According to r2SCAN, Cu substituting for Pd in CoPdNi2 (P-6m2) (1 in 9) has a lattice parameter a of 2.566 Å, a c-axis lattice parameter of 8.251 Å, a mean dopant–neighbour distance over the 12 closest atoms of 2.586 Å and a volumetric strain based on volume per atom of -0.945 %.
Measurements on Cs2In3 (I4/mmm) find a = 6.91, c = 16.512 Å (diffraction). At the PBEsol level, tetragonal Cs₂In₃ intermetallic (I4/mmm) shows a lattice parameter a of 6.933 Å, a c-axis lattice parameter of 16.28 Å, a ρ of 5.181 g/cm3, an average distance from each atom to its closest neighbor of 3.256 Å and a mean Cs–neighbor distance (12 nearest neighbors) of 4.103 Å.
According to r2SCAN, a substitutional Sr impurity at the La site in hexagonal lanthanum gold silicide LaAuSi (P6̄m2) (1 out of 8) has a lattice parameter a of 4.327 Å, a c-axis lattice parameter of 4.352 Å, a mean dopant–neighbour distance over the 12 closest atoms of 3.333 Å and a volumetric strain based on volume per atom of 0.574 %.
According to r2SCAN, Bi substituting for Sn in BaB2SnO6 (R-3) (1 in 4) has a lattice parameter a of 5.079 Å, a c-axis lattice parameter of 17.84 Å, a mean dopant–neighbour distance over the 6 closest atoms of 2.223 Å and a volumetric strain based on volume per atom of 2.704 %.
Experiment gives V5S8 (C2/m) b = 6.65 Å (powder X-ray diffraction, on the paper's own axes). According to PBEsol, monoclinic pentavanadium octasulfide (V₅S₈) (C2/m) has a lattice parameter a of 11.11 Å, a lattice parameter b of 6.514 Å, a c-axis lattice parameter of 7.740 Å and an interaxial angle β in the conventional cell of 134.0 °.
According to r2SCAN, trigonal hafnium nickel silicide Hf₂Ni₁₂Si₇ (P3̄) has a lattice parameter a of 9.149 Å and a c-axis lattice parameter of 3.512 Å.
According to r2SCAN, a substitutional Si impurity at the Ge site in orthorhombic barium nickel germanide BaNiGe (Pnma) (1 out of 8) has a lattice parameter a of 6.013 Å, a lattice parameter b of 4.168 Å, a c-axis lattice parameter of 12.04 Å, a mean dopant–neighbour distance over the 3 closest atoms of 2.236 Å and a volumetric strain based on volume per atom of -0.313 %.
According to r2SCAN, Al substituting for Ge (next to 2 Ge and 8 Ti) in Ti4TaGe3 (C2/c) (1 in 12) has a lattice parameter a of 11.26 Å, a lattice parameter b of 10.02 Å, a c-axis lattice parameter of 5.161 Å, a mean dopant–neighbour distance over the 10 closest atoms of 2.666 Å and a volumetric strain based on volume per atom of 0.294 %.
At the r2SCAN level, tetragonal Sc₂RuBi intermetallic (P4/mmm) shows a lattice parameter a of 3.267 Å and a c-axis lattice parameter of 7.921 Å.
According to r2SCAN, orthorhombic manganese(II) selenide (MnSe) (Pmm2) has a lattice parameter a of 3.776 Å, a lattice parameter b of 11.57 Å and a c-axis lattice parameter of 6.535 Å.
Experiment gives UScS3 (Cmcm) a = 3.75, b = 12.11, c = 9.18 Å (single crystal, 100 K, single-crystal X-ray diffraction, on the paper's own axes). At the PBEsol level, orthorhombic uranium scandium sulfide UScS₃ (Cmcm) shows a lattice parameter a of 3.650 Å, a lattice parameter b of 11.99 Å and a c-axis lattice parameter of 8.965 Å.
According to PBEsol, a substitutional Mn impurity at the Ir site (14-fold site) in tetragonal Al₂CrIr₂MgTi₂ (P4̄m2) (1 out of 8) has a lattice parameter a of 4.303 Å, a c-axis lattice parameter of 6.133 Å, a mean dopant–neighbour distance over the 14 closest atoms of 2.813 Å and a volumetric strain based on volume per atom of -0.405 %.
At the HSE06 level, triclinic InPS₃Se (P1) shows a lattice parameter a of 5.820 Å, a lattice parameter b of 5.930 Å and a c-axis lattice parameter of 6.139 Å.
At the PBEsol level, a (11-20) film of YTlGeBr6 (about 14 Å thick (on the ordered crystal's own axes)) shows a lattice parameter a of 6.994 Å, a lattice parameter b of 12.44 Å, an average distance from each atom to its closest neighbor of 2.727 Å and a thickness t measured between outermost atomic centres of 13.54 Å.
At the r2SCAN level, Sn substituting for Au in Ni4AuIn (F-43m) (1 in 4) (remark: not the ground state; doubtful) shows a lattice parameter a of 6.812 Å, a mean dopant–neighbour distance over the 16 closest atoms of 2.863 Å and a volumetric strain based on volume per atom of 1.371 %.
According to r2SCAN, tetragonal MgZr₆Al intermetallic (P4/mmm) has a lattice parameter a of 4.434 Å and a c-axis lattice parameter of 8.831 Å.
At the r²SCAN+D3(BJ) level, rhombohedral AlBNP (R3m) shows a lattice parameter a of 3.152 Å and a c-axis lattice parameter of 15.85 Å.
According to r2SCAN, Ti8CN3 (P-4m2) has a lattice parameter a of 4.158 Å and a c-axis lattice parameter of 8.892 Å.
At the r2SCAN level, a substitutional Na impurity at the Ca site in monoclinic barium calcium tantalum oxide Ba₂CaTaO₆ (C2/m) (1 out of 4) shows a lattice parameter a of 10.40 Å, a lattice parameter b of 5.987 Å, a c-axis lattice parameter of 6.039 Å, a mean dopant–neighbour distance over the 6 closest atoms of 2.304 Å and a volumetric strain based on volume per atom of -0.230 %.
According to r2SCAN, O substituting for N (site 5 of 6) in TaMo7N8 (Cm) (1 in 16) has a lattice parameter a of 10.04 Å, a lattice parameter b of 5.738 Å, a c-axis lattice parameter of 5.658 Å, a mean dopant–neighbour distance over the 6 closest atoms of 2.245 Å and a volumetric strain based on volume per atom of 0.106 %.
At the r2SCAN level, monoclinic C₈Si₅Ta₃ (Pm) shows a lattice parameter a of 5.702 Å, a lattice parameter b of 3.177 Å and a c-axis lattice parameter of 10.46 Å.
According to r2SCAN, a substitutional Ge impurity at the Cu site (site 1 of 2) in 2H AlCu₃ martensite (1 out of 24) has a lattice parameter a of 4.192 Å, a lattice parameter b of 5.197 Å, a c-axis lattice parameter of 4.478 Å, a mean dopant–neighbour distance over the 12 closest atoms of 2.619 Å and a volumetric strain based on volume per atom of 1.207 %.
According to r2SCAN, a substitutional Pb impurity at the In site (site 1 of 4) in monoclinic AsGa₂In₂P₃ (Pm) (1 out of 8) has a lattice parameter a of 7.082 Å, a lattice parameter b of 4.052 Å, a c-axis lattice parameter of 13.54 Å, a mean dopant–neighbour distance over the 4 closest atoms of 2.677 Å and a volumetric strain based on volume per atom of 1.424 %.
At the r2SCAN level, trigonal lutetium palladium arsenide LuPdAs (P31m) shows a lattice parameter a of 6.982 Å and a c-axis lattice parameter of 3.914 Å.